DFT results

1. Ag2CuIn in Pmm2: r2SCAN lattice constant a 3.088 Å, lattice constant b 4.609 Å, lattice constant c 4.811 Å, density 9.558 g/cm³, mean distance to the nearest neighbour 2.823 Å, mean distance from Ag to its 12 nearest neighbours 2.900 Å
2. In6PNAs4 in #25, 1/1 SL: SevenNet-l3i5 (machine-learned potential) elastic Debye temperature 237.2 K
3. hexagonal MnNiGe in P63/mmc: revPBE density of states within about 0.4 eV of the Fermi level 0.662 states/eV per atom, spin polarisation near the Fermi level -19.98 %, largest spin moment on one atom 2.981 μB
4. YAuGe in #186: r2SCAN volume 20.9 Å³ per atom; vs observed: volume 20.52 Å³/atom (diffraction)
5. CoNiGeSi in #6: vdW-DF-C09 (remark: doubtful: it includes the strain energy of another functional's geometry) formation energy -0.42 eV per atom
6. Mg2CdAsP in P-4m2, 2 + 2 superlattice: MACE-MPA-0 (machine-learned potential) bulk modulus 57 GPa
7. fluorite-type SrCl2 in Fm-3m: LDA shear modulus (Hill average) 15.53 GPa, Young's modulus (Hill average) 41.75 GPa, elastic constant C11 80.05 GPa, elastic constant C12 26.88 GPa, elastic constant C44 10.67 GPa, Poisson's ratio (Hill average) 0.344; vs observed: shear modulus 14.41 GPa (fluorite, single crystal, 298 K, isotropic Hill average from single-crystal elastic constants, Brillouin scattering), C11 70.2 GPa (195 K, ultrasonic pulse echo), C12 16.4 GPa, C44 9.45 GPa (fluorite, single crystal, 300 K, ultrasonic), Poisson's ratio 0.327 (fluorite, single crystal, 298 K, isotropic Hill average from single-crystal elastic constants, Brillouin scattering)
8. LiAg3 in #194: PBEsol lattice constant a 5.642 Å, lattice constant c 4.640 Å, density 8.581 g/cm³, mean distance to the nearest neighbour 2.806 Å, mean distance from Ag to its 12 nearest neighbours 2.829 Å
9. BaFCl in #129: PBE+SOC volume 24.2 Å³ per atom; vs observed: volume 23.25 Å³/atom (diffraction)
10. Cs2MgCdBr6 in P-6m2, 2 + 2 superlattice: PBEsol (remark: doubtful) hole mass (harmonic mean over directions) 1.187 m_e
11. CaBr2 in Fm-3m: HSE06 theoretical band gap 5.05 eV
12. MoSSe, sheet: HSE06 (remark: doubtful) ionization energy 5.70 eV
13. Si3H, nanosheet, parallel-stacked bilayer, H on top of Si: rev-vdW-DF2 lattice constant a 3.850 Å, height between the outermost atoms 21.40 Å, spacing of the two layers' centres 11.30 Å
14. FeCoPtNi in Pmmm: PBE magnetic moment 1.41 μB per atom; vs observed: Fe0.25Co0.25Ni0.25Pt0.25 (alloy, Fm-3m): saturation moment per atom 1.464 μB (magnetization isotherm at 50 K)
15. MgCdPbZnTe4 in #8, 1/1 SL: PBE volume 35.8 Å³ per atom
16. ordered CdTe0.5Se0.5 in #123, 1/1 SL: r2SCAN (remark: doubtful) density of states within about 0.4 eV of the Fermi level 0.196 states/eV per atom
17. Hf2ZrCB2 in #156: PBEsol density 9.972 g/cm³, mean distance to the nearest neighbour 2.340 Å, lattice constant a 3.345 Å, lattice constant c 8.283 Å, mean distance from B to its 6 nearest neighbours 2.401 Å
18. lanthanum digermanide in #191: PW91 density of states within about 0.4 eV of the Fermi level 0.561 states/eV per atom
19. Li4GaBSb2 in #166, 2/2 SL: PBE theoretical band gap 0.00 eV
20. Cs2CdPbF6 in #225, 1/1 SL: LDA formation energy -2.61 eV per atom
21. CoNiSi2Ge2 in R-3m, 4 + 4 superlattice: LDA theoretical band gap 0.00 eV
22. Fe2MnCoB4 in Pm, 1 + 1 superlattice: TPSS magnetic moment 0.56 μB per atom
23. SnS2, sheet, two layers, parallel, S over Sn: r2SCAN+D3(BJ) electron affinity 5.31 eV
24. HfNbSi2C4 in #156, 1/1 SL: TPSS theoretical band gap 0.00 eV